| crystal | space group | system | method | calculated smallest direct gap [eV] | expt. |
|---|---|---|---|---|---|
| AlIn3P4 | P-43m | uniaxially strained by -1% along [110] | HSE06@PBE | 1.963 | AlIn3P4 (alloy, P63mc): band gap 2.05 eV (nanostructure, 300 K, cathodoluminescence) |
| ZrSnO4 | C2 | +1% (001) biaxial strain | HSE06@PBE | 4.316 | - |
| CsCdF2I | Pmmm | +0.5% biaxial strain in the (001) plane | PBE0@PBE | 3.998 | - |
| Ba2TiSnO6 | P4/mmm | +4.5% (001) biaxial strain | DFT-LDA | 1.393 | - |